First-principles data

With GGA-PBEsol, we obtain for ordered W$_{0.5}$Mo$_{0.5}$O$_{3}$ in P4cc (biaxially strained by +1% in the (001) plane) an a-axis length of 5.249 Å, a lattice parameter c of 7.926 Å, a ρ$_{calc}$ of 5.715 g/cm3, an average nearest-neighbor distance of 1.818 Å, a smallest first-neighbour distance of oxygen of 1.717 Å and a maximum distance from O to its first-shell neighbors of 1.904 Å.
Calculations on Ba$_{3}$CdTa$_{2}$O$_{9}$ in P-3m1 with GGA-PBE yield an a-axis length of 5.941 Å, a lattice parameter c of 7.345 Å, a ρ$_{calc}$ of 7.621 g/cm3 and an average nearest-neighbor distance of 2.198 Å. As measured, Ba3CdTa2O9 (P-3m1) has a = 5.871, c = 7.242 Å (powder XRD).
Calculations on Cr$_{3}$RuCN$_{3}$ in P3m1 with GGA-PBEsol yield an a-axis length of 2.710 Å, a lattice parameter c of 10.51 Å, a ρ$_{calc}$ of 7.728 g/cm3 and an average nearest-neighbor distance of 1.985 Å.
Calculations on ordered Sn$_{0.75}$Si$_{0.25}$O$_{2}$ in P2/m (external pressure of 10 GPa) with r²SCAN yield an a-axis length of 4.522 Å, a unit cell dimension b of 3.063 Å, a lattice parameter c of 9.167 Å, a ρ$_{calc}$ of 6.701 g/cm3, an average nearest-neighbor distance of 1.919 Å and a smallest first-neighbour distance of silicon of 1.710 Å.
Calculations on ordered Hf$_{0.5}$Zr$_{0.5}$Si$_{0.5}$Ge$_{0.5}$O$_{4}$ in I-4m2 with GGA-PBEsol yield an a-axis length of 6.632 Å, a lattice parameter c of 6.102 Å, a ρ$_{calc}$ of 6.167 g/cm3 and an average nearest-neighbor distance of 1.758 Å.
Calculations on RuIrO$_{4}$ in Cmmm (biaxially strained by -2.4% in the (010) plane) with r²SCAN yield an a-axis length of 6.194 Å, a unit cell dimension b of 6.441 Å, a lattice parameter c of 3.073 Å, a ρ$_{calc}$ of 9.679 g/cm3, an average nearest-neighbor distance of 1.927 Å and a smallest first-neighbour distance of iridium of 1.958 Å.
Calculations on ordered GaP$_{0.25}$As$_{0.5}$Sb$_{0.25}$ in Pm (biaxially strained by -2.4% in the (001) plane) with GGA-PBE yield an a-axis length of 5.659 Å, a unit cell dimension b of 4.003 Å, a lattice parameter c of 8.330 Å, a ρ$_{calc}$ of 5.117 g/cm3, an average nearest-neighbor distance of 2.444 Å and a smallest first-neighbour distance of arsenic of 2.452 Å.
With r2SCAN+D3(BJ), we obtain for ordered WS$_{0.5}$Se$_{0.5}$Te in P3m1 (biaxially strained by +1.5% in the (0001) plane) an a-axis length of 3.429 Å, a lattice parameter c of 13.38 Å, a ρ$_{calc}$ of 8.945 g/cm3, an average nearest-neighbor distance of 2.572 Å, a smallest first-neighbour distance of tellurium of 2.710 Å and a maximum distance from Te to its first-shell neighbors of 2.718 Å.
Calculations on Ta2Si in I4/mcm with GGA-PBEsol yield an a-axis length of 6.140 Å, a lattice parameter c of 5.041 Å, a ρ$_{calc}$ of 13.63 g/cm3 and an average nearest-neighbor distance of 2.587 Å. Measurements on Ta2Si (I4/mcm) find a = 6.157 Å (tetragonal) and a density of 13.54 g/cm³ (tetragonal, theoretical density).
With GGA-PBE, we obtain for Cs2MnS2 in Ibam (+1% uniaxial strain along [001]) an a-axis length of 7.414 Å, a unit cell dimension b of 13.97 Å, a lattice parameter c of 6.591 Å, a ρ$_{calc}$ of 3.745 g/cm3, an average nearest-neighbor distance of 2.908 Å and a smallest first-neighbour distance of sulfur of 2.458 Å. In the lab, Cs2MnS2 (Ibam) shows a = 7.589, b = 13.781, c = 6.414 Å (diffraction, on the paper's own axes).
With GGA-PBEsol, we obtain for HfZr3Se8 in P-43m an a-axis length of 6.525 Å, a ρ$_{calc}$ of 6.480 g/cm3, an average nearest-neighbor distance of 2.657 Å, a smallest first-neighbour distance of hafnium of 2.574 Å and a maximum distance from Hf to its first-shell neighbors of 2.574 Å.
With GGA-PBEsol, we obtain for MgCdInGa3O8 in R3m an a-axis length of 6.049 Å, a lattice parameter c of 15.29 Å, a ρ$_{calc}$ of 6.054 g/cm3 and an average nearest-neighbor distance of 2.022 Å.
With GGA-PBE, we obtain for a sheet of WMoS4 an a-axis length of 3.186 Å, a unit cell dimension b of 5.519 Å, an average nearest-neighbor distance of 2.414 Å, a vertical height h between the lowest and highest atoms of 3.133 Å, a smallest first-neighbour distance of tungsten of 2.411 Å and a maximum distance from W to its first-shell neighbors of 2.418 Å.
Calculations on Ge2Sc2Te5 in P-3m1 (-1.2% biaxial strain in the (0001) plane) with rVV10 yield an a-axis length of 4.184 Å, a lattice parameter c of 17.40 Å, a ρ$_{calc}$ of 5.497 g/cm3, an average nearest-neighbor distance of 2.945 Å, a smallest first-neighbour distance of germanium of 3.002 Å and a maximum distance from Ge to its first-shell neighbors of 3.029 Å.
Calculations on IrCu$_{3}$Al$_{8}$ in C222 (biaxially strained by +3% in the (010) plane) with r²SCAN yield an a-axis length of 5.006 Å, a unit cell dimension b of 8.235 Å, a lattice parameter c of 8.865 Å, a ρ$_{calc}$ of 5.440 g/cm3, an average nearest-neighbor distance of 2.554 Å and a smallest first-neighbour distance of iridium of 2.503 Å.
With PBE+D3(BJ), we obtain for CuSiO$_{3}$ in Pmn2$_{1}$ (external pressure of 1.5 GPa) an a-axis length of 2.841 Å, a unit cell dimension b of 4.319 Å, a lattice parameter c of 9.520 Å, a ρ$_{calc}$ of 3.971 g/cm3, an average nearest-neighbor distance of 1.664 Å and a smallest first-neighbour distance of copper of 1.802 Å.
With rev-vdW-DF2, we obtain for SnCd3Se2Te2 in P4mm (+2% biaxial strain in the (001) plane) an a-axis length of 4.311 Å, a lattice parameter c of 11.80 Å, a ρ$_{calc}$ of 6.582 g/cm3, an average nearest-neighbor distance of 2.863 Å, a smallest first-neighbour distance of selenium of 2.807 Å and a maximum distance from Se to its first-shell neighbors of 3.049 Å.
Calculations on CuF$_{2}$ in Pbca (-0.5% axial strain in the [100] direction) with r2SCAN+D3(BJ) yield an a-axis length of 4.641 Å, a unit cell dimension b of 5.059 Å, a lattice parameter c of 5.504 Å, a ρ$_{calc}$ of 5.219 g/cm3, an average nearest-neighbor distance of 1.900 Å and a smallest first-neighbour distance of fluorine of 1.900 Å. As measured, unstrained CuF2 (P21/c) has a density of 4.85 g/cm³.
Calculations on HgZn$_{2}$Sn$_{3}$P$_{6}$ in P-4m2 with GGA-PBE yield an a-axis length of 4.085 Å, a lattice parameter c of 17.41 Å, a ρ$_{calc}$ of 4.989 g/cm3, an average nearest-neighbor distance of 2.481 Å, a smallest first-neighbour distance of tin of 2.553 Å and a maximum distance from Sn to its first-shell neighbors of 2.560 Å.
Calculations on Ni$_{3}$ZnMn$_{4}$O$_{12}$ in R-3 with PBE+U yield an a-axis length of 10.30 Å and a lattice parameter c of 6.314 Å.
With GGA-PBE, we obtain for InGaZnO$_{4}$ in R3m (biaxially strained by +1.6% in the (0001) plane) an a-axis length of 3.410 Å, a lattice parameter c of 25.71 Å, a ρ$_{calc}$ of 6.040 g/cm3, an average nearest-neighbor distance of 2.014 Å, a smallest first-neighbour distance of indium of 2.228 Å and a maximum distance from In to its first-shell neighbors of 2.236 Å. As measured, InGaZnO4 (R-3m) has a density of 6.1 g/cm³ (single crystal, epitaxial film, X-ray reflectivity).
With PBE+D3(BJ), we obtain for Mg2Br3I in P3m1 (at 3 GPa) an a-axis length of 3.808 Å, a lattice parameter c of 12.04 Å, a ρ$_{calc}$ of 4.560 g/cm3, an average nearest-neighbor distance of 2.674 Å, a smallest first-neighbour distance of magnesium of 2.644 Å and a maximum distance from Mg to its first-shell neighbors of 2.814 Å.
Calculations on MoVN$_{2}$ in P4/mmm (external pressure of 20 GPa) with GGA-PBEsol yield an a-axis length of 2.919 Å, a lattice parameter c of 4.125 Å, a ρ$_{calc}$ of 8.262 g/cm3, an average nearest-neighbor distance of 2.063 Å, a smallest first-neighbour distance of vanadium of 2.063 Å and a maximum distance from V to its first-shell neighbors of 2.064 Å.
Calculations on ordered Cd$_{0.8}$Zn$_{0.2}$Te in Imm2 (biaxially strained by -3% in the (001) plane) with r²SCAN yield an a-axis length of 4.427 Å, a unit cell dimension b of 22.21 Å, a lattice parameter c of 6.718 Å, a ρ$_{calc}$ of 5.798 g/cm3, an average nearest-neighbor distance of 2.745 Å and a smallest first-neighbour distance of tellurium of 2.639 Å.